DFT-HSE06 run on Pd7Co (I4/mmm) (remark: not the ground state; doubtful: it includes the strain energy of another functional's geometry) finished: formation energy = -0.18 eV/atom
HSE12s run on BaNbS3 (Pm-3m), +1.5% biaxial strain in the (001) plane finished: density of states within about 0.2 eV of the Fermi level = 0.239 states/eV per atom, energy relative to the unstrained cell = 6.261 meV/atom, mean in-plane stress, positive in tension = 2.835 GPa
rev-vdW-DF2 run on monoclinic C6Br3I3 (#15) finished: hole mass (harmonic mean over directions) = 1.074 m_e
EAM (force field) run on PtTi4Al5 (P4/m), +2.4% uniaxial strain along [001], other dimensions held (remark: doubtful: it relaxed to a cell whose proportions differ from the given one's by over 8%) finished: energy relative to the unstrained cell = 3.984 meV/atom, uniaxial stress, positive in tension = 2.817 GPa
HSE12s+SOC run on triclinic Ca10N4SeS3 (#1) (remark: doubtful) finished: hole mass (harmonic mean over directions) = 0.752 m_e
r²SCAN+D3(BJ) run on trigonal VPt2S2Se4 (#164), AFM, alternating (0001) planes finished: lattice constant a = 3.627 Å, lattice constant c = 15.73 Å, density = 7.606 g/cm³, mean distance to the nearest neighbour = 2.475 Å
HSE06+D3(BJ) run on triclinic Ti2Pt2S6TeSe (#1) finished: calculated smallest direct gap = 1.141 eV
DFT-HSE06 run on hexagonal CdZnSSe (#186) finished: calculated band gap = 2.25 eV; vs expt.: Cd0.5Zn0.5S0.5Se0.5 (wurtzite, P63mc): band gap = 2.45 eV (film, 300 K, optical transmission)
DFT-PBEsol run on InScAl2N4 (I-4m2) finished: mean electron effective mass = 0.50 m_e
r²SCAN+rVV10 run on CO2 (C2/m) finished: volume = 10.0 Å³/atom; vs expt.: CO2 (Pa-3): volume = 14.82 Å³/atom (150 K, diffraction)
DFT-r2SCAN run on cubic VSn (#198) finished: density = 7.971 g/cm³, mean distance to the nearest neighbour = 2.649 Å, lattice constant a = 5.209 Å, mean distance from the Sn site to its 13 nearest neighbours = 2.991 Å
DFT-PBEsol run on monoclinic NpSi2 (#15), +1% (010) biaxial strain finished: net magnetic moment = 0.00 μB/atom
DFT-r2SCAN run on NbVInC (P-3m1) finished: formation energy = -0.49 eV/atom
MS0 run on hexagonal TaNbC2 (#187) (remark: doubtful) finished: mean Fermi velocity = 4.637 10⁵ m/s
DFT-PBEsol run on monoclinic AuAl (#11), uniaxially strained by +1.5% along [001] (remark: doubtful) finished: energy relative to the unstrained cell = 1.724 meV/atom
DFT-PBEsol run on trigonal RuIr (#164), -3% (0001) biaxial strain, out-of-plane dimension fixed (remark: doubtful: the average over energy may be far from the value at the Fermi level itself, and can even change the other way) finished: density of states within about 0.2 eV of the Fermi level = 0.827 states/eV per atom
DFT-r2SCAN run on cubic Ni6BBi2 (#225), uniaxially strained by -1% along [110] finished: calculated band gap = 0.00 eV
DFT-r2SCAN run on chalcopyrite ZnSnAs2 (I-42d), +1.6% uniaxial strain along [110] finished: volume = 25.5 Å³/atom; vs expt.: unstrained ZnSnAs2 (I-42d): volume = 25.04 Å³/atom (diffraction)
DFT (LDA) run on tetragonal LaOs2In2B (#123) (remark: doubtful: it includes the strain energy of another functional's geometry) finished: formation energy = -0.19 eV/atom
DFT-HSE06 run on Zr2WReS8 (Pmm2), +1.5% shear strain between [100] and [001] finished: calculated band gap = 0.00 eV
PET-OMat-S (machine-learned potential) run on hexagonal ZrS (#186) finished: energy relative to the P4/nmm structure = 373.2 meV/atom
MS-B86bl run on tetragonal TiNb2C2 (#127) (remark: doubtful: it includes the strain energy of another functional's geometry) finished: formation energy = -0.39 eV/atom
HLE17 run on Ti2Cu3 (P4/nmm), +3.6% biaxial strain in the (001) plane, other dimensions held finished: net magnetic moment = 0.19 μB/atom
DFT-PBEsol run on monoclinic Cu2ZnIn2Se5 (#8) finished: bulk modulus = 63 GPa
DFT-PBEsol run on triclinic BaIn (#2) finished: formation energy = -0.46 eV/atom
DFT-r2SCAN run on tetragonal Ru2CoNiAl4 (#123) finished: formation energy = -0.69 eV/atom
DFT-HSE06 run on FeO (P63/mmc), spins up-up-down (remark: doubtful: the cells may be in different spin or electronic states, so their differences needn't come from the stated change) finished: net magnetic moment = 0.67 μB/atom
WC run on tetragonal VAg8 (#139) finished: density of states within about 0.2 eV of the Fermi level = 0.700 states/eV per atom, spin polarisation near the Fermi level = 48.88 %, largest spin moment on one atom = 2.478 μB
DFT-HSE06 run on tetragonal Ni5GaP (#123), +0.8% (100) biaxial strain finished: volume = 11.3 Å³/atom
HSE06+D3 run on monoclinic C2H12N12O4 (#15) finished: volume = 9.0 Å³/atom; vs expt.: volume = 9.21 Å³/atom (173 K, diffraction)
HSE06+D3(BJ) run on rhombohedral CS14 (#166) finished: calculated band gap = 3.41 eV
DFT (LDA) run on orthorhombic Bi2SbS4 (#74), uniaxially strained by -2% along [100] finished: density of states within about 0.4 eV of the Fermi level = 0.318 states/eV per atom